Simulation summary

formula; space group; system; expt.; method; remark; result
YRu2B2; Fddd; -; -; PBEsol, quasi-harmonic to first order; -; "average linear thermal expansion coefficient at 300 K (PBEsol) 4.9 ×10⁻⁶ K⁻¹; average linear thermal expansion coefficient from 300 to 1000 K calculated with PBEsol 6.0 ×10⁻⁶ K⁻¹; average Grüneisen parameter at 300 K (PBEsol) 1.17; thermal pressure coefficient αK_T at 300 K (PBEsol) 2.79 MPa/K"
PmErIn2; Fm-3m; -; -; PBEsol, at 300 K with vibrations; -; vibrationally corrected PBEsol equilibrium volume at 300 K 26.26 Å³/atom
LiCaTeI; P4/mmm; -; -; r²SCAN+rVV10 with independent particles and HSE06's gap, where absorption reaches 1 per μm; -; absorption onset (α = 1 μm⁻¹) 3.01 eV
Cs2KSc3Hf2S10; C2/m; -; -; HSE; -; calculated minimum direct band gap 3.03 eV
Cs2GeBr2F4; I4/mmm; -; -; GGA-PBEsol; -; ΔH_f -2.2 eV per atom
Ni2MnGa; I4/mmm; -; -; r²SCAN; -; spin polarization of the current (negative for minority spin) 60 %
TaNb4Te4; P-1; -; -; r²SCAN; -; "spin polarization of the current (negative for minority spin) 0.0 %; lowest Drude plasma frequency in any crystal direction 1.18 eV; highest Drude plasma frequency along any direction 1.85 eV; resistivity × mean free path (ρλ) 53.4 10⁻¹⁶ Ω m²; ρ_0λ along the optimal transport axis 40.7 10⁻¹⁶ Ω m²; ρ × λ (worst-case axis) 85.6 10⁻¹⁶ Ω m²"
RbKPt; P4/nmm; -; -; r²SCAN+rVV10; -; "shear modulus G 7.6 GPa; Young's modulus 20 GPa"
ruthenium(IV) oxide (RuO2); P4_2/mnm; wavelength: 633, thickness: 200; -; GGA-PBEsol; -; "color coordinate b* 5; C*_ab 43; fraction of incident solar radiation absorbed by a flat surface 44 %; luminous transmittance in daylight (200 nm film) 4 %; photon-energy span of the hyperbolic band 0.00 eV; reflectance difference between polarizations at 633 nm 8 points"
CaBeSi; P63/mmc; -; -; GGA-PBEsol; -; "Allen–Dynes logarithmic average frequency 23.6 meV; λ × mean-squared phonon energy 224 meV²"
Ge2PoI2; R-3m; -; -; HSE06+D3; -; net spin moment 0.0 μB/atom
Na2HgGe; Cmcm; -; -; r²SCAN; -; calculated band gap E_g 0.0 eV
AgBI4; I-4; temperature: 300, bands: hse06, carriers: holes, doping: 19; -; strained cells' levels (r²SCAN, without spin-orbit coupling); -; hole deformation potential 1.5 eV
ZrBi; Pm-3m; -; -; r²SCAN+rVV10; -; "photon-energy span of the hyperbolic band 0.00 eV; C*_ab 4; L* 78; CIE a* 4; color coordinate b* 0.00; minimum plasma energy over polarizations 5.44 eV"
Y4ScGe3; P-31m; -; -; GGA-PBE; -; "ρ 5.32 g/cm3; energy above the convex hull of competing phases -2 meV atom⁻¹; cohesive energy of the solid 4.85 eV per atom; density of states at the Fermi level 0.59 per eV per atom"
Li2Th(CN2)3; R-3c; -; -; HSE; -; calculated band gap E_g 5.0 eV
Sr3As14; P2_1/c; -; -; r²SCAN+rVV10; without LO-TO splitting; top zone-centre optical mode 270 cm-1
LiGeSb; F-43m; -; -; DFT-LDA; -; calculated band gap E_g 0.0 eV
ordered CsI1.5Br0.5; C2/m; -; -; r²SCAN+rVV10; -; "ρ 4.61 g/cm3; energy above the convex hull of competing phases 54 meV atom⁻¹; cohesive energy of the solid 2.50 eV per atom"
CsHgScSe3; Cmcm; -; -; r²SCAN, of the electrons alone, at long wavelengths; -; "refractive index (RI) 2.496; linear birefringence 0.648"
LaPdSi; P-6m2; -; -; isotropic Eliashberg theory in PBEsol; -; T_c (isotropic Migdal–Eliashberg) 7.3 K
hexagonal sodium antimonide; -; -; -; r²SCAN with spin-orbit coupling; -; signed inversion gap at the r2SCAN level (positive if normal, negative if inverted) 0.85 eV
Ba2MgMoN4; P3_121; -; -; a learned potential, on a structure that the potential relaxed and DFT didn't; -; "mean atomic volume of the structure optimised with a machine-learned potential and not with DFT 18.17 Å³/atom; ΔE_f with both energy and relaxation from an ML potential instead of DFT -0.930 eV per atom; energy relative to competing phases from a machine-learning potential, on a geometry optimized with the potential but not with DFT -14 meV atom⁻¹"
K2Al2Sb2O7; P-3m1; -; -; r²SCAN; -; net spin moment 0.0 μB/atom
LiInS2; Cmmm; -; LiInS2 (orthorhombic wurtzite-type (beta-NaFeO2 type), Pna21): band gap = 3.72 eV (single crystal, 80 K, optical absorption edge); r²SCAN; -; calculated band gap E_g 2.3 eV
CsAgHg3O4; P-42m; temperature: 300; -; Boltzmann equation in PET-MAD, on a structure that the potential relaxed and DFT didn't; -; "direction-averaged lattice thermal conductivity at 300 K from the phonon BTE with a machine-learning interatomic potential 0.50 W/(m·K); lattice thermal conductivity along the most conductive direction at 300 K from the Boltzmann transport equation with a machine-learned potential 0.54 W/(m·K); Boltzmann-transport lattice thermal conductivity κ_l along the poorest-conducting direction at 300 K from a machine-learned force field 0.41 W/(m·K); highest-to-lowest directional ratio of lattice thermal conductivity κ_l at 300 K obtained by solving the BTE with a machine learning potential (MLP) 1.30; isotropic average of κ_l at 300 K in the absence of isotopic disorder (MLFF-based Boltzmann transport calculation) 0.50 W/(m·K); average phonon broadening relative to mode frequency at 300 K from the BTE with a machine-learning force field 5.0 %"
1T-hafnium disulphide; -; -; electronic permittivity = 5.3 (CdI2 type, in the basal plane, 298 K, infrared reflectance); r²SCAN; -; high-frequency relative permittivity 7.49
Ir2GaSi; Fm-3m; -; -; r²SCAN; -; "spin polarization of the current (negative for minority spin) 39 %; lowest Drude plasma frequency in any crystal direction 6.45 eV; highest Drude plasma frequency along any direction 6.45 eV; resistivity × mean free path (ρλ) 10.0 10⁻¹⁶ Ω m²; ρ_0λ along the optimal transport axis 10.0 10⁻¹⁶ Ω m²; ρ × λ (worst-case axis) 10.0 10⁻¹⁶ Ω m²"
Na2PtS2; Immm; -; -; r²SCAN+rVV10; -; volume 20 Å³/atom
Hg3Zn4; R-3m; -; -; r²SCAN; -; net spin moment 0.0 μB/atom
RbAuTe; P6_3/mmc; -; -; r²SCAN+rVV10; -; ΔH_f -0.7 eV per atom
CaGeI4; Pmma; -; -; optB86b-vdW; -; net spin moment 0.0 μB/atom